| Compound | Space group | Case | Theory | Remark | Result | expt. |
|---|---|---|---|---|---|---|
| Nb4Mo3Ni2 | P-3m1 | under uniaxial strain of -2.25% in the [1-100] direction | OFR2 | - | DOS within ~0.2 eV of E_F 1.077 states/eV per atom | - |
| BaFe2P4O14 | C2/c | - | MACE-MPA-0 (machine-learned potential) | not the ground state | cell volume per atom 13.2 Å^3/atom | volume 12.44 Å³/atom (298 K, diffraction) |